formula & symmetry & system & method & remark & result & experimental value \\
\hline
ordered Ga$_{0.5}$Al$_{0.5}$N & P3m1, No. 156 & (11$\bar{2}$0) surface, slab thickness = 7.9 Å & HSE06@PBE & - & ionisation energy 6.59 eV & - \\
As$_{2}$S$_{3}$ (arsenic trisulfide) & - & nanosheet & DFT-LDA & - & conduction-band effective mass 0.87 mₑ & - \\
TaWGe2Si2 & C2/m & (100) surface, 16.4 Å film & DFT (PBEsol) & - & calculated energy gap 0.00 eV & - \\
InScO$_{3}$ & R$\bar{3}$, No. 148 & - & DFT (PBE) & - & formation energy from the elements -2.57 eV per atom & - \\
tetragonal zirconium oxysulfide & P4/nmm, No. 129 & (1 0 0) surface, slab thickness = 3.6 Å & DFT-LDA & - & ionisation energy 6.71 eV & - \\
spinel FeCr$_{4}$CuS$_{8}$ & - & - & r2SCAN meta-GGA & not the ground state & near-Fermi-level density of states (DOS, window half-width ≈ 0.4 eV) 0.420 states/eV per atom; spin polarization P close to the Fermi level 5.05 %; maximum site-projected spin moment 3.390 μ_B & ordered moment = 3.06 μB (powder, for Fe, neutron diffraction) \\
AlIn$_{4}$As$_{2}$Sb$_{3}$ & R3m, No. 160 & (11$\bar{2}$0) surface, slab thickness = 6.8 Å & HSEsol & - & ionisation energy 5.16 eV & - \\
2H-aluminum phosphide & - & (10$\bar{1}$0) surface, slab thickness = 6.7 Å & DFT (PBEsol) & - & surface energy σ 0.85 J m⁻² & - \\